Simulation summary

PBE+D3(BJ) predicts that Sn3S4Se2 (space group P-3m1, No. 164) (-1.5% isotropic strain within the (0001) plane) has a cell volume per atom of 23.0 A^3/atom.
PBEsol predicts that ordered Ge0.5Si2.5N4 (space group Pm, No. 6) (uniaxial [001] strain of +1.2%) has a cell volume per atom of 10.8 A^3/atom.
PBE predicts that YGaN2 (space group P-4m2, No. 115) (uniaxial [001] strain of -0.75%) has a cell volume per atom of 14.9 A^3/atom.
PBEsol gives NaOH (space group Pbcm, No. 57) a cell volume per atom of 9.5 A^3/atom. In the lab, NaOH (P21/m) shows a volume of 10.98 Å³/atom (diffraction).
PBE predicts that Ca3Zr3Sn2C2 (space group P-4m2, No. 115) (-1% isotropic strain within the (100) plane) has a cell volume per atom of 21.2 A^3/atom.
PBE gives KNaPdF4 (space group Fmm2, No. 42) a cell volume per atom of 16.7 A^3/atom.
PBE predicts that pyrite PdSe2 has a cell volume per atom of 20.5 A^3/atom. When PdSe2 (Pbca) is measured, the volume is 21.20 Å³/atom (diffraction).
PBEsol gives Pb2SnSeTe2 (space group Imm2, No. 44) (+0.8% isotropic strain within the (010) plane) a cell volume per atom of 31.4 A^3/atom.
PET-MAD-S 1.6 (machine-learned potential) predicts that Bi2InGaO6 (space group P-6m2, No. 187) (under 3 GPa pressure) has a cell volume per atom of 14.0 A^3/atom.
rev-vdW-DF2 gives Ge3Ti5C5Sn3 (space group P3m1, No. 156) a cell volume per atom of 17.4 A^3/atom.
PET-OMat-S (machine-learned potential) predicts that KRbInAgCl6 (space group F-43m) has a cell volume per atom of 29.1 A^3/atom.
SevenNet-l3i5 (machine-learned potential) predicts that zinc-blende ScN (space group F-43m) has a cell volume per atom of 14.7 A^3/atom. In experiments on ScN (Fm-3m), the volume is 10.94 Å³/atom (diffraction).